Computed values

orthorhombic BeAlAsTe in Pmn2₁, no. 31 | HSE | calculated least direct gap 2.42 eV
orthorhombic Li₂MnN₂ in Ibam, no. 72 | r²SCAN | calculated least direct gap 0.83 eV
trigonal VReCl₆ in P3̄1m, no. 162 | HSE | calculated least direct gap 1.34 eV | density 2.97 g/cm³
CsAgB2Se4 in Ima2 | HSE | calculated least direct gap 2.99 eV
hexagonal NaBaP in P6̄2m, no. 189 | HSE | calculated least direct gap 1.55 eV | density 3.74 g/cm³ | energy above competing phases -82 meV/atom
monoclinic Ca₄FeO₅ in C2/m, no. 12 | r2SCAN+U | calculated least direct gap 2.99 eV
rhombohedral Li₄NCl in R3̄m, no. 166 | HSE | calculated least direct gap 3.08 eV
orthorhombic K₂AgAuF₈ in Fmmm, no. 69 | HSE | calculated least direct gap 3.37 eV
cubic inverse perovskite Ca₃SiO | HSE | calculated least direct gap 0.44 eV; vs experiment: Ca3SiO (Pnma): band gap 0.87 eV (powder, diffuse reflectance)
chalcopyrite magnesium silicon phosphide | HSE | calculated least direct gap 1.97 eV; vs experiment: band gap 2.34 eV (chalcopyrite, UV-vis-NIR transmittance)
orthorhombic ordered Cs₀.₇₅Rb₀.₂₅Pb in Cmcm, no. 63 | HSE | calculated least direct gap 0.70 eV
tetragonal boron oxyfluoride (BOF) in P4₁, no. 76 | r2SCAN0 | calculated least direct gap 10.24 eV | density 2.08 g/cm³ | energy above competing phases 40 meV/atom
tetragonal SrLa₂Se₄ in I4̄2d, no. 122 | HSE | calculated least direct gap 2.64 eV
NaSnSb in P63mc | r²SCAN | calculated least direct gap 0.58 eV
Li3AlS3 in C2 | HSE | calculated least direct gap 4.78 eV
RbIrF7 in R3 | r²SCAN | calculated least direct gap 0.12 eV
tetragonal EuGd₂O₄Br in P4/mmm, no. 123 | GGA-PBE | calculated least direct gap 0.34 eV
cubic K₆OSeI₂ in Fm3̄m, no. 225 | r²SCAN | calculated least direct gap 1.81 eV
cubic barium fluoride in Fm3̄m, no. 225 | HSE | calculated least direct gap 8.85 eV | density 4.87 g/cm³ | energy above competing phases -1458 meV/atom; vs experiment: smallest direct gap 11.0 eV (fluorite, single crystal, Γ15-Γ1 interband transition, above exciton peak, reflection spectra), density 4.886 g/cm³ (fluorite, 298 K, X-ray density)
rhombohedral metaboric acid (HBO₂) in R3, no. 146 | HSE | calculated least direct gap 9.07 eV
EuAlH5 in P21 | r²SCAN | calculated least direct gap 0.96 eV
monoclinic Y₂BiO₃Br₃ in C2/m, no. 12 | HSE | calculated least direct gap 5.10 eV
cubic CaMn₄Pd₃O₁₂ in Im3̄, no. 204 | GGA-PBE | calculated least direct gap 0.07 eV
trigonal lithium zirconium nitride (Li₂ZrN₂) in P3̄m1, no. 164 | HSE | calculated least direct gap 3.52 eV